| Formula | Symmetry | Case | Functional | Remark | Result | experimental value |
|---|---|---|---|---|---|---|
| LiAgAlInS4 | I-4 | under +1.5% shear between [001] and [100] | DFT-HSE06 | - | computed E_gap 3.01 eV | - |
| HfSe2 | Pca2_1 | - | DD-RSH-CAM | - | computed direct gap Eg,dir 1.698 eV | HfSe2 (1T, P-3m1): smallest direct gap 2.02 eV (reflectivity) |
| rhombohedral Bi2Se3 | R-3m | uniaxially strained by -1.5% along [1-100] | r²SCAN+D3(BJ) | - | strain energy per atom 1.349 meV atom⁻¹; σ_uniaxial (tensile > 0) -0.970 GPa | - |
| Cs2NbVS4 | P-6m2 | - | DFT-PBEsol | - | cell volume per atom 21.0 Å³/atom | - |
| ordered Sc0.6In0.4N | Immm | (100) biaxial strain, ε = -1.5% | PET-MAD-S 1.6 (machine-learned potential) | - | cell volume per atom 11.6 Å³/atom | - |
| BiF3 | Cmcm | - | evGW@r²SCAN | - | computed direct gap Eg,dir 7.912 eV; median of the energy distribution of optical transitions 11.34 eV | - |
| Hf2ZrVMn2Si4 | Cm | uniaxially strained by +1.6% along [010] | HISS+SOC | - | density of states within about 0.2 eV of the Fermi energy 0.338 states/eV per atom | - |
| CsLaTa2O6 | Fm-3m | - | MACE-MPA-0 (machine-learned potential) | - | lowest optical-branch frequency at the BZ center (negative for an imaginary mode) -97.33 1/cm | - |
| FeIrPt6 | I4/mmm | - | r²SCAN+SOC | - | computed E_gap 0.00 eV | - |
| 3R-CuAlO2 | - | uniaxially strained by +2% along [0001] | rigid-ion Morse (force field) | - | cell volume per atom 10.0 Å³/atom | unstrained CuAlO2 (R-3m): volume 10.04 Å³/atom (diffraction) |
| Ir4AgCu | Amm2 | - | DFT-r2SCAN | - | lattice parameter a 4.488 Å; b-axis length 8.044 Å; c lattice constant 4.754 Å; calculated density 18.19 g/cm³; average nearest-neighbour interatomic distance 2.622 Å; smallest first-neighbour distance of silver 2.684 Å | - |
| Bi2CN2O2 | P-3m1 | - | SCAN | - | conduction-band effective mass 0.66 m₀ | - |
| SrRu2Ga2 | I4/mmm | - | WC | - | computed E_gap 0.00 eV | - |
| ordered CdSe0.5Te0.5 | P-4m2 | uniaxially strained by +3% along [100] | CHGNet 0.3.0+D3(BJ) (machine-learned potential) | - | lowest optical-branch frequency at the BZ center (negative for an imaginary mode) 13.80 1/cm | - |
| UCo2Ni2In | P-4m2 | - | SevenNet-0 (machine-learned potential) | - | polycrystalline shear wave velocity 1.605 km/s; θD from elastic constants 224.2 K | - |
| MnB2GeO6 | R-3 | alternating spin-up and spin-down (10-11) planes | HISS | - | computed E_gap 6.44 eV | - |
| InGaS3 | Cmc2_1 | uniaxially strained by +0.5% along [001] | PET-OMAD-S+D3(BJ) (machine-learned potential) | - | cell volume per atom 21.1 Å³/atom | - |
| Ca2BiInS5 | Cmc2_1 | at a pressure of 4 GPa | DFT-r2SCAN | - | computed direct gap Eg,dir 2.240 eV | - |
| ordered Sn0.6Ge0.4 | Cm | - | DFT-PBEsol | - | density of states within about 0.2 eV of the Fermi energy 0.436 states/eV per atom | - |
| Sr2CaB6O12 | R-3 | - | MACE-MPA-0 (machine-learned potential) | - | B0 57 GPa | - |
| TaCo8 | I4/mmm | - | SevenNet-0 (machine-learned potential) | - | lowest optical-branch frequency at the BZ center (negative for an imaginary mode) 106.2 1/cm | - |
| KNiSbBr2Cl4 | C2 | - | DFT-PBEsol | - | B0 16 GPa | - |
| Fe3Pt2Pd5 | P4/mmm | - | PBEsol+SOC | - | density of states within about 0.2 eV of the Fermi energy 0.874 states/eV per atom; max. atomic spin moment ms 2.989 μ_B; maximum magnitude of the site-projected orbital moment 0.071 μ_B | - |
| CsNaZn3O4 | Cm | - | MACE-MPA-0 (machine-learned potential) | - | E_f -1.48 eV per atom | - |
| HgZn7S6Se2 | P3m1 | - | DFT-PBEsol | - | computed direct gap Eg,dir 0.965 eV | - |
| L12 Fe3Ge | - | - | DFT-HSE06 | - | density of states within about 0.2 eV of the Fermi energy 0.232 states/eV per atom; degree of spin polarisation around EF -1.75 %; max. atomic spin moment ms 2.817 μ_B | ordered moment 2.2 μB (for Fe, by magnetisation measurements) |
| TiPt | P4/nmm | - | MS2 | doubtful: it includes the strain energy of another functional's geometry | E_f -0.77 eV per atom | - |
| post-perovskite MgGeO3 | Cmcm | at 8 GPa | DFT-r2SCAN | - | conduction-band effective mass 0.33 m₀ | - |
| Cu4Ag2Al9 | C2/m | uniaxially strained by -0.75% along [010] | DFT-r2SCAN | - | cell volume per atom 14.7 Å³/atom | - |
| LiNi2 | Imma | - | DFT-PBEsol | - | E_f 0.05 eV per atom | - |
| ordered Si0.5Ge0.375Sn0.125 | Pmm2 | (010) biaxial strain, ε = +4.5% | DFT-r2SCAN | - | lowest optical-branch frequency at the BZ center (negative for an imaginary mode) 79.55 1/cm | - |
| Be2Br3I | Cm | on the lattice of Be2Cl3I | HSE06+D3 | - | computed E_gap 5.94 eV | - |